| compound | space group | functional | volume [Å³/atom] | expt. |
|---|---|---|---|---|
| MnO | P63/mmc | r2SCAN+U | 11.0 | MnO (Fm-3m): volume = 10.98 Å³/atom (diffraction) |
| CsCuTe3Se | P212121, no. 19 | r2SCAN+rVV10 | 33.2 | - |